Calculations on TlLuTa2O8 (C2) with r²SCAN yield a r2SCAN high-frequency relative permittivity of 5.07.

Calculations on iron(III) niobate (FeNbO4) (No. 30) with HSE06 yield a theoretical VBM–CBM gap of 3.63 eV. Measurements on FeNbO4 (phase not stated) find an optical gap of 2.05 eV (indirect, photoelectrolysis quantum efficiency).

With GGA-PBE, we obtain for CaBeCdP2 (P21/m) a net spin moment of 0.00 μB per atom.

With r²SCAN, we obtain for Nb4NiP (No. 124) an atomic volume of 15.6 A^3/atom.

Calculations on RbNaCoO(PO4) (No. 11) with r²SCAN yield a highest magnetic moment on any atom of 2.59 μ_B, a μ_0M_s of 0.00 T and a FM stabilisation energy against the most favourable competing order of -290 meV per magnetic atom.

Calculations on Lu2Hf4O11 (Cm) with r²SCAN yield a r2SCAN high-frequency relative permittivity of 4.40.

Calculations on ThV2O6 (No. 12) with r²SCAN yield a mass per unit volume of 6.50 g/cm³ and a cohesive energy per atom of 6.69 eV/atom.

With GGA-PBE, we obtain for Ti2RuIr2Sn2 (R3m) a formation energy per atom of -0.64 eV/atom.

Calculations on ReMn2B6 (No. 63) with GGA-PBE yield a net spin moment of 0.00 μB per atom.

With GGA-PBEsol, we obtain for CsPaF6 (Cmme) a theoretical VBM–CBM gap of 4.17 eV.

With r²SCAN, we obtain for Mn5Ge3N8 (No. 81) a theoretical VBM–CBM gap of 0.00 eV.

With r²SCAN, we obtain for Cs2NiSb2 (Pmma) a formation energy per atom of -0.43 eV/atom.

With r²SCAN, we obtain for strontium metavanadate (SrV2O6) (No. 12) an atomic volume of 14.4 A^3/atom. Experiment gives SrV2O6 (Pnma) a volume of 12.49 Å³/atom (diffraction).

With r²SCAN, we obtain for NbZn (No. 221) a mass per unit volume of 8.24 g/cm³, an energy above the lowest-energy combination of other phases of 259 meV/atom, a cohesive energy per atom of 3.88 eV/atom and a total density of states (TDOS) at EF of 0.79 per eV per atom.

With r²SCAN, we obtain for ZrTa3O6 (R-3) a net spin moment of 0.00 μB per atom.

With r2SCAN+rVV10, we obtain for europium(II) iodide (EuI2) (No. 62) an atomic volume of 36.8 A^3/atom. In the lab, it shows a volume of 41.82 Å³/atom (293 K, diffraction).